Computed values

(111)-oriented orthorhombic Hf2Ta2HgSi surface in F222, #22 / DFT-r2SCAN / specific surface energy 2.0 J/m2
monoclinic Zr2P4O11F6 in P2_1/m, #11 / diffusion Monte Carlo on cohesion (with LDA's fixed nodes, against r²SCAN+rVV10) / DMC correction to E_coh -0.01 eV/atom
orthorhombic Sr2Fe3PoO6 in Fmm2, #42 / DFT-r2SCAN / ρ_calc 4.57 g/cc / decomposition energy (negative if stable) 43 meV atom⁻¹ / crystal binding energy relative to isolated atoms 5.06 eV/atom
triclinic Ru2Si2O9 in P1, #1 / r²SCAN+rVV10 / E_form -1.9 eV/atom
hexagonal CaIr3 in P6_3/mmc, #194 / DFT-r2SCAN / E_form -0.3 eV/atom
monoclinic MnAlSi2 in C2/m, #12 / DFT-r2SCAN / E_form -0.1 eV/atom
monoclinic hafnium(IV) oxynitrate (HfO(NO3)2) in P2_1/m, #11, no spin / r²SCAN+rVV10 / atomic volume 14 Å³/atom
cubic Ba2SnGeO6 in Fm-3m, #225 / DFT-r2SCAN / net magnetic moment μ 0.0 Bohr magnetons per atom
rhombohedral MgZn4Fe2O8 in R3m, #160 / r²SCAN+U / G 42 GPa / modulus of elasticity 114 GPa
orthorhombic CeTiGe2 in Cmcm, #63 / DFT-r2SCAN / E_form -0.6 eV/atom
tetragonal LiPN2 in P4_12_12, #92 / AFQMC on cohesion (with the RPA's size correction) / E_coh (AFQMC) 4.63 eV/atom / fraction of the cohesive energy due to electron correlation 45 %
BaYCuO3 in Pbcm / r²SCAN+rVV10 / theoretical E_gap 2.4 eV
monoclinic silicon(IV) selenide (SiSe2) in P2_1/c, #14 / the learned potential PET-MAD, at its own relaxed structure and not DFT's / MLIP-relaxed volume 27.94 Å³/atom / formation energy from a machine learning potential at its own optimized geometries -0.525 eV/atom / ΔE_MLIP vs. competing phases (all phases MLIP-relaxed) 9 meV atom⁻¹ [lab value: SiSe2 (Ibam): volume = 28.25 Å³/atom (diffraction); SiSe2 (phase not stated): formation enthalpy = -177.6 kJ/mol (single crystal, 298.15 K, fluorine combustion calorimetry)]
orthorhombic Hf2GeN4 in Pnma, #62 / DFT-r2SCAN / ρ_calc 9.24 g/cc / decomposition energy (negative if stable) 21 meV atom⁻¹ / crystal binding energy relative to isolated atoms 6.39 eV/atom
hexagonal InGa3O6 in P6_3/mcm, #193 / DFT-r2SCAN / ρ_calc 6.06 g/cc / decomposition energy (negative if stable) 216 meV atom⁻¹ / crystal binding energy relative to isolated atoms 4.61 eV/atom
monoclinic ScInN2 in Pm, #6 / DFT-r2SCAN / atomic volume 13 Å³/atom